DFT-r2SCAN run on NbAu7 (space group Fm-3m) finished: crystallographic density Dx = 17.30 g cm⁻³, mean NN distance = 2.923 Å, unit cell dimension a = 8.267 Å, avg. NN distance at the Au site (12 neighbors) = 2.923 Å
DFT (LDA) run on La6Co2Ni (space group P-31m) finished: volume per atom = 27.8 A^3/atom
DFT (LDA) run on rhombohedral BiAlBr6 (space group R-3) finished: enthalpy of formation = -1.18 eV atom⁻¹
DFT (LDA) run on CaCoNiSn2 (space group I-4m2) finished: enthalpy of formation = -0.32 eV atom⁻¹
MACE-MPA-0 (machine-learned potential) run on monoclinic SiSe2 (space group P21/c), uniaxial [010] strain of -3%, laterally clamped finished: ΔE vs. the undeformed cell = 2.527 meV/atom, stress along the uniaxial loading direction (positive for tension) = -0.989 GPa
DFT-HSE06 run on Cd3MgS2Te2 (space group Pmm2), -1.6% biaxial strain in the (100) plane finished: theoretical VBM–CBM gap = 1.63 eV
DFT-r2SCAN run on orthorhombic Zr5C4O (space group Immm) finished: DOS near EF (about ±0.2 eV) = 0.196 states/eV per atom, G_VRH = 166.5 GPa, Young's modulus (Voigt–Reuss–Hill average) = 400.5 GPa, Hill-averaged Poisson ratio = 0.203, longitudinal wave speed cL in a polycrystal = 8.170 km s⁻¹, shear sound speed (polycrystalline) = 4.990 km s⁻¹
DFT (LDA) run on cubic W (space group Pm-3n) finished: DOS near EF (about ±0.2 eV) = 0.385 states/eV per atom
DFT-PBEsol run on orthorhombic KUCuS3 (space group Cmcm), uniaxially strained by +0.5% along [001] finished: volume per atom = 22.7 A^3/atom; vs measured: unstrained KUCuS3 (Cmcm): volume = 23.66 Å³/atom (293 K, diffraction)
DFT (LDA) run on cubic Mo3Zn (space group Pm-3n) finished: DOS near EF (about ±0.2 eV) = 0.660 states/eV per atom
rMS-RPBEl run on HfTiP (space group P-62m), -1% uniaxial strain along [11-20] finished: DOS near EF (about ±0.2 eV) = 0.832 states/eV per atom, ΔE vs. the undeformed cell = 1.232 meV/atom, stress along the uniaxial loading direction (positive for tension) = -2.480 GPa
DFT-PBEsol run on tetragonal Nb3MoRu2 (space group P4/mmm), uniaxially strained by -1.5% along [001] finished: ΔE vs. the undeformed cell = 3.414 meV/atom, stress along the uniaxial loading direction (positive for tension) = -4.473 GPa
SevenNet-0 (machine-learned potential) run on rhombohedral Ac2SeH4 (space group R-3m) finished: bulk modulus B0 = 77 GPa
rVV10 run on C2I4O2Pt2 (space group C2/c), -2.25% biaxial strain in the (001) plane (remark: doubtful) finished: me* = 1.71 mₑ
DFT-HSE06 run on monoclinic CrRh2Se4 (space group C2/m), all spins aligned parallel finished: maximum spin magnetic moment on a single atom = 3.376 μB
DFT-PBEsol run on tetragonal SrAg2Al2 (space group P4/nmm) finished: lowest zone-center optical phonon frequency (negative if imaginary) = 61.24 1/cm